Computed values

[DFT (PBEsol)] Ga2AlP2Sb (P3m1), on the lattice of Ga2AlAs2Sb: elastic stiffness coefficient c44 = 33.90 GPa, Poisson's ratio (Hill) = 0.200, polycrystalline longitudinal elastic wave velocity vl = 4.983 km/s, transverse acoustic velocity vT in polycrystalline form = 3.051 km/s, θD from elastic constants = 344.3 K
[Stillinger-Weber (force field)] Hg3S2Se (P3m1, trigonal): elastic stiffness coefficient c44 = 20.00 GPa, Poisson's ratio (Hill) = 0.341, polycrystalline longitudinal elastic wave velocity vl = 3.410 km/s, transverse acoustic velocity vT in polycrystalline form = 1.676 km/s, θD from elastic constants = 189.0 K
[DFT (PBE)] Pb6SnSe7 (R-3): elastic stiffness coefficient c44 = 41.63 GPa, Poisson's ratio (Hill) = 0.246, polycrystalline longitudinal elastic wave velocity vl = 3.349 km/s, transverse acoustic velocity vT in polycrystalline form = 1.944 km/s, θD from elastic constants = 207.3 K
[DFT (PBEsol)] rock-salt tantalum carbide: elastic stiffness coefficient c44 = 181.9 GPa, Poisson's ratio (Hill) = 0.229, polycrystalline longitudinal elastic wave velocity vl = 6.679 km/s, transverse acoustic velocity vT in polycrystalline form = 3.960 km/s, θD from elastic constants = 587.6 K [experiment: C44 = 153 GPa (B1, single crystal, ultrasonics), Poisson's ratio = 0.24 (experiment of Brown et al. 1966), Debye temperature = 459 K (NaCl type, 298 K, diffraction, X-ray Debye-Waller factors)]
[optB88-vdW] CsCl-type ruthenium aluminide: elastic stiffness coefficient c44 = 118.0 GPa, Poisson's ratio (Hill) = 0.278, polycrystalline longitudinal elastic wave velocity vl = 6.550 km/s, transverse acoustic velocity vT in polycrystalline form = 3.634 km/s, θD from elastic constants = 502.5 K [experiment: Poisson's ratio = 0.28 (polycrystal, experimental column of Table 8)]
[PET-OMAD-S (machine-learned potential)] LiSb (P4/mmm, tetragonal): elastic stiffness coefficient c44 = 6.55 GPa, Poisson's ratio (Hill) = 0.336, polycrystalline longitudinal elastic wave velocity vl = 3.422 km/s, transverse acoustic velocity vT in polycrystalline form = 1.702 km/s, θD from elastic constants = 206.2 K
[SevenNet-l3i5 (machine-learned potential)] Cs2WBr3I3 (R3m): elastic stiffness coefficient c44 = 3.18 GPa, Poisson's ratio (Hill) = 0.330, polycrystalline longitudinal elastic wave velocity vl = 1.724 km/s, transverse acoustic velocity vT in polycrystalline form = 0.869 km/s, θD from elastic constants = 83.69 K
[SevenNet-l3i5+D3(BJ) (machine-learned potential)] MgCdSn2O6 (R3): elastic stiffness coefficient c44 = 47.64 GPa, Poisson's ratio (Hill) = 0.317, polycrystalline longitudinal elastic wave velocity vl = 5.850 km/s, transverse acoustic velocity vT in polycrystalline form = 3.030 km/s, θD from elastic constants = 437.3 K
[PET-OMAD-S (machine-learned potential)] ordered SnS0.5Te0.5 (R-3m, rhombohedral), on the lattice of Pb2STe: elastic stiffness coefficient c44 = 32.96 GPa, Poisson's ratio (Hill) = 0.255, polycrystalline longitudinal elastic wave velocity vl = 3.416 km/s, transverse acoustic velocity vT in polycrystalline form = 1.958 km/s, θD from elastic constants = 209.8 K
[PET-MAD-S 1.6 (machine-learned potential)] VTi2C2Si (P63mc, hexagonal): elastic stiffness coefficient c44 = 164.4 GPa
[MACE-MPA-0 (machine-learned potential)] ScZnAlO4 (R3m): elastic stiffness coefficient c44 = 58.72 GPa
[DFT-LDA] t-tellurium (remark: doubtful): elastic stiffness coefficient c44 = 49.80 GPa, Poisson's ratio (Hill) = 0.242, polycrystalline longitudinal elastic wave velocity vl = 3.349 km/s, transverse acoustic velocity vT in polycrystalline form = 1.952 km/s, θD from elastic constants = 204.3 K [experiment: C44 = 31.4 GPa (trigonal, single crystal), Poisson's ratio = 0.33 (hexagonal), longitudinal speed of sound = 2610 m/s (hexagonal, 293 K), transverse speed of sound = 1.41 km/s (polycrystal, 98% dense, ultrasonic pulse-echo), Debye temperature = 152 K (calorimetric, limit T to 0 K)]
[DFT-LDA] Zn3Ta (Pm-3m, cubic): elastic stiffness coefficient c44 = 129.8 GPa, Poisson's ratio (Hill) = 0.255, polycrystalline longitudinal elastic wave velocity vl = 5.216 km/s, transverse acoustic velocity vT in polycrystalline form = 2.992 km/s, θD from elastic constants = 413.0 K
[r²SCAN+rVV10] GeH (P-3m1), on the lattice of SiH: elastic stiffness coefficient c44 = 10.77 GPa
[MACE-MPA-0 (machine-learned potential)] Al2GaInO6 (R3, rhombohedral): elastic stiffness coefficient c44 = 85.74 GPa, Poisson's ratio (Hill) = 0.291, polycrystalline longitudinal elastic wave velocity vl = 7.628 km/s, transverse acoustic velocity vT in polycrystalline form = 4.140 km/s, θD from elastic constants = 637.3 K
[SevenNet-l3i5+D3(BJ) (machine-learned potential)] Cd3Mg4S4Se3 (R3m): elastic stiffness coefficient c44 = 11.68 GPa